Calculated properties

r2SCAN predicts that a (110)-oriented surface of Fe₃Rh₂Al (P4/mmm) has a workfunction of 4.75 eV. r2SCAN gives CaN2 (I4/mmm) a bulk modulus K of 87 GPa. In experiments on it, the bulk modulus is 89 GPa (298 K, synchrotron powder XRD in a diamond-anvil cell). r2SCAN gives Zr₃C₂As₂ (R3̄m) a shear modulus G of 112 GPa and an elastic modulus (E) of 273 GPa. r2SCAN predicts that ScFe (Pm-3m) has a formation energy per atom of 0.11 eV/atom. r2SCAN predicts that Be₅TiN₄ (Pmmn) has a volume of 7.2 Å³/atom. r2SCAN gives a (010)-oriented surface of VIr₄Zn₃ (Pmmn) a workfunction of 5.04 eV. r2SCAN predicts that BaPb₇Zr₇TcO₂₄ (R3) (remark: the magnetic order is undecided) has a net magnetic moment μ of 0.07 Bohr magnetons per atom. r2SCAN+rVV10 gives NaTeO₃ (P2₁/c) a bulk modulus K of 125 GPa. r2SCAN gives a (001)-oriented surface of Ga₅IrSi₃O₁₅ (P2₁/m) an E_vac − E_VBM of 6.36 eV. r2SCAN gives Na2Tb3Mg2Zr2B8 (P-3m1) a crystallographic density D_x of 5.14 g/cm³, an E_compound − E_competing phases of 42 meV atom⁻¹ and a D(E_F) of 0.30 per eV per atom. r2SCAN predicts that Yb₂Ta₆C₇ (P3̄m1) has a crystallographic density D_x of 13.19 g/cm³, an E_compound − E_competing phases of 48 meV atom⁻¹, an E_coh of 7.62 eV/atom and a D(E_F) of 0.42 per eV per atom. r2SCAN predicts that a (110)-oriented surface of Ti₃TaIr₂O (Fd3̄m) has a surface energy σ of 2.43 J m⁻².